KCuThS3 (#63)
functional: HSE06
remark: another defect is cheaper
formation energy of the most stable exchange antisite pair: 2.77 eV

Sr4MnTi3O12 (Im-3m)
functional: r2SCAN
magnetic moment per atom: 0.00 Bohr magnetons per atom

chalcopyrite CuInSe2 (#122)
functional: r2SCAN
average volume per atom: 24.6 A^3/atom
experiment: volume = 24.30 Å³/atom (293 K, diffraction)

LiEu2Mg (#123)
functional: r2SCAN+rVV10
remark: 39% if the elements aren't told apart
Wulff area fraction of the main facet family: 23 %

La12Ni23Rh36Be (#187)
functional: r2SCAN
mass density: 9.73 g/cc
energy above the convex hull of competing phases: 15 meV per atom
cohesive energy (E_coh): 5.28 eV atom⁻¹
electronic density of states at the Fermi level N(EF): 0.90 per eV per atom

zincblende CdS
functional: r2SCAN
mass density: 4.73 g/cc
energy above the convex hull of competing phases: -415 meV per atom
cohesive energy (E_coh): 2.81 eV atom⁻¹
experiment: density = 4.82 g/cm³ (cubic); CdS (P63mc): cohesive energy = 2.84 eV per atom (heats of formation)

MnSc2O4 (#227)
functional: r2SCAN
rigidity modulus: 68 GPa
E: 179 GPa

Bi2Sn2S5 (P-3m1)
functional: HSE06+D3
calculated bandgap energy: 0.60 eV